* TlInS2 (R-3m, no. 166): MACE-MPA-0 (machine-learned potential) cell volume per atom 25 Å³ per atom [measured: volume 23.39 Å³/atom (diffraction)]
* Hg5SeTe4 (Cm), -0.5% biaxial strain in the (001) plane: RPBE cell volume per atom 37 Å³ per atom
* NbW3O8 (Cmmm, no. 65), +4.5% uniaxial strain along [001]: DFT (PBEsol) (remark: doubtful: the cells may differ in a second way, such as a distortion that only some of them made, so their differences needn't come from the stated change) cell volume per atom 11 Å³ per atom
* MoZrSe4 (P-6m2, no. 187), -2% biaxial strain in the (0001) plane: rev-vdW-DF2 cell volume per atom 22 Å³ per atom
* Y3Ga2N5 (R-3m): DFT (PBE) cell volume per atom 13 Å³ per atom
* WFeCu2Sb2 (P4mm, no. 99), +1.5% uniaxial strain along [110]: PET-OMat-S (machine-learned potential) cell volume per atom 17 Å³ per atom
* MgCu2S2Se (P3m1, no. 156), at 2 GPa: CHGNet 0.3.0 (machine-learned potential) cell volume per atom 20 Å³ per atom
* AlB3N4 (Imm2, no. 44), at 4 GPa: GFN1-xTB (tight binding) cell volume per atom 10 Å³ per atom
* ZrSe2 (P42/nmc, no. 137): DFT (PBE) cell volume per atom 24 Å³ per atom
* TiSnS4 (P-3m1, no. 164), +0.8% biaxial strain in the (0001) plane: PBE+D3(BJ) cell volume per atom 21 Å³ per atom
* beta-tridymite SiO2, +2% biaxial strain in the (0001) plane: DFT (PBEsol) cell volume per atom 18 Å³ per atom [measured: unstrained SiO2 (P63/mmc): volume 15.23 Å³/atom (diffraction)]
* Au7Cu3 (C2, no. 5), +1.5% biaxial strain in the (100) plane: SevenNet-l3i5 (machine-learned potential) cell volume per atom 17 Å³ per atom
* Mg2GeSiN4 (Pc): r2SCAN meta-GGA cell volume per atom 11 Å³ per atom
* cuprite (Cu2O): WC cell volume per atom 13 Å³ per atom [measured: volume 12.97 Å³/atom (diffraction)]
* WSSe (P-3m1, no. 164): PBE+D3(BJ) cell volume per atom 19 Å³ per atom
* LiCoAl2 (Fm-3m, no. 225): DFT (PBE) cell volume per atom 13 Å³ per atom